First-principles data

With VASP (PBEsol), we obtain for niobium-doped WS2 containing 30 mol% MoS2, with a dopant concentration of 10^16.2 cm⁻³, after growth in 10^−4 bar of hydrogen at 900 °C and anion share 1 followed by annealing at 550 °C (remark: hydrogen from H2 or its compound with the anion, whichever gives it the lower chemical potential) a log10 of the hole concentration in cm⁻³ of 16.14 and a supersaturation Δμ of -1.65 eV.

Calculations on Si: silicon with 1 As and 1 B added, and 1 Si removed, in charge state −1, structure 458d4e with our DFT code (PBEsol) yield an energy relative to the starting structure of -0.44 eV.

With our DFT code (r2SCAN), we obtain for magnesium-doped GaAs containing 40 mol% AlAs, with a dopant concentration of 10^18.2 cm⁻³, after growth in 10^−1 bar of hydrogen at 500 °C and anion share 0.85 followed by annealing at 400 °C a log10 of the hole concentration in cm⁻³ of 18.06, an acceptor ionisation energy of 0.0377 eV, a log10 of the compensating charge concentration in cm⁻³ of 12.97 and a supersaturation Δμ of -0.0817 eV.

With r2SCAN, we obtain for glaserite-type K3YV2O8 an E_ST (electron) of 0.76 eV and a depth of the electron polaron state below the conduction band minimum of 1.97 eV.

Calculations on LiZnVO4 (Cmcm) with r2SCAN yield a cell volume per atom of 11 Å3/atom.

With LDA, we obtain for MgPd2Ga2Sn (R3m) a crystallographic density D_x of 7.50 g/cm3 and a D(E_F) of 0.35 per eV per atom.

Calculations on TiSi2N4 (P-3m1) with r2SCAN+rVV10 yield a calculated VBM–CBM gap of 0.9 eV.

Calculations on NaZnSbO4 (Pc) with the learned potential PET-MAD, at its own relaxed structure and not DFT's yield a V_0 (MLIP-relaxed structure) of 13.06 Å3/atom, a MLFF-predicted E_form after MLFF relaxation of -1.667 eV atom⁻¹ and a ML-potential decomposition energy (negative if stable, all structures relaxed with the same potential) of 78 meV per atom.

Calculations on simulated (HF)2(HCl)2(HBr) with counterpoise-corrected MP2/CBS with CCSD(T) correction for pairs and strains yield an E_b per molecule of 15.3 kJ/mol.

Calculations on Cu8Sn2S9 (P1) with PBEsol yield a cell volume per atom of 18 Å3/atom.

Calculations on Ca2(BF4)F3 (C2/m) with PBEsol ΔSCF, scaled to measurement yield a first 4f-to-5d absorption energy E_abs of Ce(III) of 4.15 eV and a photon energy of Ce(III) 5d-4f luminescence of 3.93 eV.

With r2SCAN, we obtain for CsAuF6 (F-43m) a cell volume per atom of 24 Å3/atom.

With HSE06, we obtain for four-coordinate vacancy adjacent to Sn and Nb in the polar phase of HfO2 (Δμ(O) = −3 eV) a thermal ionization energy of the first trapped electron of 3.37 eV, a vertical excitation energy of the first trapped electron to the conduction band edge of 4.49 eV and a correlation energy (U) of -0.0486 eV.

With r2SCAN, we obtain for ScSbO4 (I4_1md) a hydrogenic acceptor binding energy of 198.85 meV, an effective acceptor Bohr radius a_A of 2.6 Å, a donor level depth E_C − E_D (hydrogenic model) of 28.83 meV, a donor Bohr radius of 16.7 Å and an ε_static (point-charge screening) of 14.8.

Calculations on ZnGa2ZrN4 (R3m) with HSE06 yield a formation energy of -0.8 eV atom⁻¹.

Calculations on Cu2ZnGeO4 (P2/m) (spin-restricted) with HSE06+D3 yield a calculated VBM–CBM gap of 2.2 eV.